ErPtGe2 (Immm): theory against experiment

Volume: calculated: r2SCAN 18.98 Å³/atom | lab: 18.74 Å³/atom (diffraction)